Simulation summary

Experiment gives Rb2TiCl6 (Fm-3m) a volume of 27.13 Å³/atom (diffraction). vacancy-ordered double perovskite Rb2TiCl6 (space group Fm-3m) was studied in MS1, where its volume equals 29.4 Å³ per atom.

TiIrSi2 (space group Pmc2_1, no. 26) was studied in HSE06, where its volume equals 14.0 Å³ per atom.

Li3LaAs2 (space group P-3m1, no. 164) was studied in LDA, where its volume equals 18.2 Å³ per atom.

Within PBEsol, Ga2PSb (space group R3m) (-2.4% uniaxial strain along [0001]) is found to have a volume of 23.9 Å³ per atom.

MgPb2SSe2 (space group P3m1, no. 156) was studied in r2SCAN, where its volume equals 25.4 Å³ per atom.

BeAg2TiS4 (space group I-42m, no. 121) was studied in PBEsol, where its volume equals 19.5 Å³ per atom.

TaSi2C3 (space group P3m1) (+1% uniaxial strain along [0001]) was studied in N12, where its volume equals 11.3 Å³ per atom.

Ca6AgAuIn4 (space group I4/mmm, no. 139) was studied in PBEsol, where its volume equals 26.0 Å³ per atom.

Within HSE06, Sn3Pb3Si2 (space group P3m1, no. 156) (+0.5% (0001) biaxial strain) is found to have a volume of 33.3 Å³ per atom.

In experiments on Fe (Fm-3m) at ambient pressure, the volume is 11.58 Å³/atom (diffraction). elemental iron (space group Fm-3m, no. 225) (at p = 7.5 GPa) was studied in TPSS (remark: doubtful), where its volume equals 9.8 Å³ per atom.

ReNbB2 (space group Amm2, no. 38) was studied in HSE06, where its volume equals 10.5 Å³ per atom.

Ti3Mn (space group Immm, no. 71) was studied in vdW-DF2, where its volume equals 15.9 Å³ per atom.

Sc2PN (space group P4/mmm, no. 123) (at p = 3 GPa) was studied in HSE06, where its volume equals 14.8 Å³ per atom.

ordered Cd0.8Zn0.2Se0.2Te0.8 (space group I-4m2, no. 119) (-2.25% (001) biaxial strain) was studied in PBEsol+D3(BJ), where its volume equals 30.1 Å³ per atom.

Within rMS-RPBEl, FeAl2Si (space group P6_3/mmc, no. 194) is found to have a volume of 13.4 Å³ per atom.

Within OFR2, Zr4Ge2CN (space group P-3m1, no. 164) is found to have a volume of 16.0 Å³ per atom.

CuAu2AgIn (space group P3m1, no. 156) was studied in PBEsol, where its volume equals 18.3 Å³ per atom.

In the lab, TaPt2 (Cmcm) shows a volume of 15.90 Å³/atom (diffraction). Within MACE-MPA-0 (machine-learned potential), TaPt2 (space group I4/mmm) is found to have a volume of 16.5 Å³ per atom.

Within PBEsol, LaGaOTe2 (space group Pca2_1, no. 29) is found to have a volume of 24.4 Å³ per atom.

high-temperature barium metasilicate was studied in rigid-ion Morse (force field), where its volume equals 16.5 Å³ per atom.

Within AM05, Ti2TaVC2 (space group Cm, no. 8) is found to have a volume of 12.5 Å³ per atom.

AgPtCu (space group P4/nmm, no. 129) was studied in PBEsol, where its volume equals 14.3 Å³ per atom.

Within PBEsol, GaAl2N3 (space group I-4m2, no. 119) is found to have a volume of 10.8 Å³ per atom.

Within SevenNet-0 (machine-learned potential), Mn3FeAl4 (space group P4/mmm, no. 123) (-1.5% (110) biaxial strain) is found to have a volume of 12.2 Å³ per atom.